Crystal, Symmetry, System, experiment, Method, Remark, Result
orthorhombic antimony(III) selenide, "Pnma, #62", "2D form, 1L", "Sb2Se3 (orthorhombic, Pbnm setting, Pnma): ionisation energy 5.13 eV ((100) face, XPS valence band edge and secondary electron cut-off)", PBE+D4, -, ionization potential 5.2 eV
ZrGa2-type Al2Ti, -, "(010) slab, film 6.0 angstroms in thickness", -, PBE, -, electronic DOS in a window of about ±0.2 eV centered on the Fermi energy 0.422 states/eV per atom
Co2Pd, I4/mmm, "Ni substituting for Pd, 20% Ni", -, PBE, -, cell length a 2.610 angstrom; c lattice constant 10.72 angstrom; average distance from the dopant site to its 12 nearest neighbors 2.601 angstrom; ΔV/V (per-atom volumes) -2.484 %
orthorhombic CoFeNi, "Imm2, #44", "(100) slab, film 3.7 angstroms in thickness", -, RPBE, doubtful: it includes the strain energy of another functional's geometry, E_surf 2.4 J/m²
orthorhombic InN3Sc2, "Amm2, #38", "Zn dopant on an In site (site 1 of 2), substitution level 1/4", -, HSE06, doubtful, total magnetic moment per cell 0.000 Bohr magnetons; maximum atom-resolved spin moment 0.001 Bohr magnetons
monoclinic AlInO3, "C2/m, #12", "(100) slab, film 19.2 angstroms in thickness", -, SevenNet-l3i5 (machine-learned potential), -, E_surf 0.4 J/m²
hexagonal AuCuSn2, "P-6m2, #187", "(11-20) slab, film 8.6 angstroms in thickness", -, PBE, -, E_surf 0.7 J/m²
tetragonal N5Nb4Ti, "I4/mmm, #139", "(110) slab, film 6.6 angstroms in thickness", -, r2SCAN, -, vacuum work function 2.9 eV
tetragonal Ag2As2Sr, "P4/nmm, #129", "(100) slab, film 6.6 angstroms in thickness", -, PBEsol, -, vacuum work function 4.2 eV
Mg2CdCl6, P-31m, -, -, PBE+D3(BJ), doubtful, harmonic mean of the directional hole effective masses 1.775 m0
monoclinic Se6Sn2Ti, "C2/m, #12", "2D form, 2-layer slab", -, LDA, -, vacuum work function 5.8 eV
Al2AsSb, P1, "Se substituting for As (site 3 of 3), 1 in 6", -, PBE+D3, doubtful: it includes the strain energy of another functional's geometry, ΔE_sub 0.3 eV
Mg2ZnO3, Immm, "(010) surface, 8.6 Å film", -, PBE, -, E_surf 0.8 J/m²
orthorhombic CuGa4Ru, "Pmmm, #47", "Ir dopant on a Ru site, substitution level 1/4", -, LDA, -, cell length a 3.116 angstrom; b-axis lattice constant 4.373 angstrom; c lattice constant 6.571 angstrom; average distance from the dopant site to its 8 nearest neighbors 2.555 angstrom; ΔV/V (per-atom volumes) -0.029 %
PtCu5, P-3m1, -, -, r2SCAN, -, electronic DOS in a window of about ±0.2 eV centered on the Fermi energy 0.314 states/eV per atom
2H-gallium(III) phosphide, -, "(10-10) slab, film 6.7 angstroms in thickness", "GaP (P63mc): band gap 2.19 eV (nanostructure, film, 10 K, photoluminescence excitation)", HSE06@PBE, -, calculated band gap Eg 2.3 eV
tetragonal Au4Mn, "I4/m, #87", -, -, PBEsol, -, atomic volume 16 Å^3/atom
Mo3TlTe3, P63/m, -, a = 9.441 Å, PBEsol, -, cell length a 9.403 angstrom; c lattice constant 4.558 angstrom
orthorhombic CsHgSe3Y, "Cmcm, #63", -, "optical gap 2.54 eV (orthorhombic, single crystal, (001) face)", PBEsol, -, calculated band gap Eg 1.4 eV
theta-TaN, P-6m2, "Zr substituting for Ta, 1 in 18", -, r2SCAN, -, cell length a 2.950 angstrom; c lattice constant 2.893 angstrom; average distance from the dopant site to its 6 nearest neighbors 2.278 angstrom; ΔV/V (per-atom volumes) 0.764 %
B20 NiSi, P213, "(110) surface, 9.5 Å film", NiSi (Pnma): work function 4.84 eV, r2SCAN, -, vacuum work function 4.8 eV
B2 AlPd, "Pm-3m, #221", "(110) slab, film 10.9 angstroms in thickness", -, r2SCAN, -, electronic DOS in a window of about ±0.2 eV centered on the Fermi energy 0.345 states/eV per atom
ε-Ag3Sn, Pmmn, "(001) surface, 15.8 Å film", -, PBE, -, electronic DOS in a window of about ±0.2 eV centered on the Fermi energy 0.299 states/eV per atom
monoclinic Cu2Ni, "C2/m, #12", "(100) slab, film 11.4 angstroms in thickness", -, PBE, -, mean NN distance 2.469 angstrom; film thickness (nucleus to nucleus) 10.07 angstrom; separation of the closest pair of atoms 2.395 angstrom